alpha-zirconium by PBEsol → average volume per atom 22 Å^3/atom; vs experiment: volume 23.28 Å³/atom (diffraction)
monoclinic F8PdPt in C2, no. 5 by SCAN (remark: doubtful: it includes the strain energy of another functional's geometry) → formation energy -1.4 eV per atom
RhCo4Al7 in Pmmm by SevenNet-l3i5 (machine-learned potential) → formation energy -0.4 eV per atom
trigonal Mo2N3Zr in P-3m1, no. 164 by PET-MAD-S 1.6 (machine-learned potential) → formation energy -0.8 eV per atom
tetragonal C8Si5Zr3 in P-4, no. 81 by MS2 → electron effective mass 0.51 m_e
ZnTiO3 in Pna21, -1.5% biaxial strain in the (001) plane by PBE → unit-cell parameter b 5.011 Å, unit cell dimension c 7.788 Å, crystal density 5.211 g/cm³, nearest-neighbor distance averaged over all atoms 1.894 Å, out-of-plane strain normal to (001) 1.491 %; vs experiment: unstrained ZnTiO3 (R-3): density 5.16 g/cm³
delta-tungsten mononitride, biaxial ε∥ = -1%, (11-20) plane by PBEsol → near-Fermi-level density of states (DOS, window half-width ≈ 0.2 eV) 0.482 states/eV per atom, avg. Fermi velocity vF 7.348 10⁵ m/s, strain energy Es 5.305 meV per atom, average in-plane normal stress (+ tensile, − compressive) -8.407 GPa
cubic germanium monosulfide (GeS) in Fm-3m, no. 225, at the lattice parameters of GeSe by r2SCAN → nearest-neighbor distance averaged over all atoms 2.808 Å, average distance from the S site to its 6 nearest neighbors 2.808 Å
La-123 (La-123), biaxial ε∥ = +2%, (001) plane by PET-MAD-S 1.6 (machine-learned potential) → strain energy Es 8.766 meV per atom, average in-plane normal stress (+ tensile, − compressive) 4.984 GPa
trigonal Al2Ge2Te5 in P-3m1, no. 164, at a pressure of 4 GPa by LDA → average volume per atom 24 Å^3/atom
half-Heusler GePtTi in F-43m, no. 216, ε_[001] = +0.8%, uniaxial by PBE → crystal density 9.745 g/cm³, nearest-neighbor distance averaged over all atoms 2.595 Å, minimum first-shell coordination distance d_min of Ti 2.595 Å, distance from Ti to its farthest first-shell neighbor 2.595 Å, average Poisson strain -0.305 %
rhombohedral ordered In0.5Al1.5O3 in R3, no. 146 by HSE06@PBE → theoretical lowest direct band-gap energy E_dir 5.251 eV
rhombohedral Fe6Se5Te in R32, no. 155 by PBEsol → magnetization M 0.0 μ_B/atom
trigonal ordered Ga0.5Al0.5As in P3m1, no. 156 by PBEsol → average volume per atom 23 Å^3/atom
stannite-type CZTSe, biaxial ε∥ = -1.2%, (001) plane by PBE → average volume per atom 24 Å^3/atom; vs experiment: unstrained Cu2ZnSnSe4 (I-42m): volume 22.93 Å³/atom (diffraction)
tetragonal Hf3O6Sr in P4/mmm, no. 123 by MACE-MPA-0 (machine-learned potential) → lowest q = 0 optical phonon frequency ν_opt (minus sign if imaginary) -240.1 1/cm
hexagonal CrS4V in P-6m2, no. 187, biaxial ε∥ = -1.5%, (0001) plane by PBE+D3(BJ) → near-Fermi-level density of states (DOS, window half-width ≈ 0.2 eV) 0.379 states/eV per atom, electron spin polarization in an energy window around EF -12.16 %, largest local spin magnetic moment μ_spin 0.461 μ_B, strain energy Es 6.393 meV per atom, average in-plane normal stress (+ tensile, − compressive) -3.890 GPa
ordered InTe0.5Se0.5, two-dimensional crystal, in-plane εxx = εyy = +1.5% by HSEsol (remark: doubtful: the step to a band edge, which was taken from another method's bands, may not hold here) → theoretical band-gap energy 1.7 eV
alpha-I3InO9 by PBE → crystal density 4.789 g/cm³, nearest-neighbor distance averaged over all atoms 1.895 Å, lattice parameter a 9.711 Å, unit cell dimension c 5.430 Å, average distance from the In site to its 6 nearest neighbors 2.183 Å; vs experiment: a = 9.541, c = 5.266 Å (293 K, diffraction)
MoGe2 in Pnma, +2.4% uniaxial strain along [100] by PBEsol → distance from Mo to its farthest first-shell neighbor 2.859 Å, average Poisson strain -0.561 %
NaNbSeS in P-6m2, -2.25% uniaxial strain along [0001] by MACE-MPA-0 (machine-learned potential) → strain energy Es 3.280 meV per atom, uniaxial stress σ (positive in tension) -2.428 GPa
orthorhombic O6Si2Zr in C222, no. 21, at a pressure of 2 GPa by r2SCAN → theoretical lowest direct band-gap energy E_dir 5.872 eV
gold difluoride (AuF2), two-dimensional crystal by r2SCAN → unit-cell parameter b 6.072 Å, average distance from the Au site to its 4 nearest neighbors 2.088 Å
Sc2GaAlO6 in R3, +3% biaxial strain in the (0001) plane, other dimensions held by PBEsol → theoretical lowest direct band-gap energy E_dir 4.291 eV
LaScSi2O7 in C2, +2.4% biaxial strain in the (010) plane by r2SCAN → distance from O to its farthest first-shell neighbor 1.692 Å, out-of-plane strain normal to (010) -2.471 %
Al4Ga3BN8 in Pm by PBE → directionally averaged hole effective mass (harmonic mean) 0.686 m_e
monoclinic ordered Ta0.75Nb0.25C in C2/m, no. 12, ordered C2/m structure with 46% unlike-atom pairs by MACE-MPA-0 (machine-learned potential) → average volume per atom 11 Å^3/atom
tetragonal BrClZr in P4/nmm, no. 129 by PBE (remark: without LO-TO splitting) → ω_max(Γ) 230 1/cm
ZnHgSeTe in R3m by LDA → average volume per atom 27 Å^3/atom
rhombohedral GaInMgO4 in R3m, no. 160, biaxial ε∥ = +1.5%, (0001) plane by PBEsol (remark: without LO-TO splitting) → ω_max(Γ) 645 1/cm
Mo2S4SeTaTe, two-dimensional crystal by PBEsol → near-Fermi-level density of states (DOS, window half-width ≈ 0.2 eV) 0.373 states/eV per atom
monoclinic C2TaW in C2/m, no. 12, biaxial ε∥ = -2.25%, (001) plane by AM05 → near-Fermi-level density of states (DOS, window half-width ≈ 0.2 eV) 0.356 states/eV per atom